First-principles data

formula	symmetry	system	theory	volume per atom [Å3/atom]	experiment
Y₂TiSiO₇	Cm	-	r2SCAN	13.9	-
TiHfCN	R3m	-	r2SCAN	11.0	-
Rb₂Ni₃GeF₁₂	R3̄m	-	PBE+U	15.5	-
NbZrMo₂Si₈	Amm2	-	r2SCAN	14.9	-
TiAg	P6̄m2	pressurized to 7.5 GPa	LDA	15.2	TiAg (P4/mmm) at ambient pressure: volume 17.17 Å³/atom (diffraction)
SnSiGe₂	P3m1	under uniaxial strain of -1.5% in the [112̄0] direction	GFN1-xTB (tight binding)	25.6	-
GaAl2N3	P63mc	-	PBEsol	10.8	-
LiAgN₂O₄	Cm	-	PBE+D3(BJ)	12.0	-
Sn₃Si₅	Cmm2	under uniaxial strain of +1% in the [100] direction	PET-OMat-S (machine-learned potential)	25.8	-
HgTe	F-43m	-	Stillinger-Weber (force field)	33.7	volume 33.70 Å³/atom (diffraction)
Mg₂CdZnO₄	P3m1	P3m1 chemical order, 20% hetero-pairs	PBE	13.3	-
HfW₃C₂	P6₃/mmc	-	SevenNet-0 (machine-learned potential)	13.8	-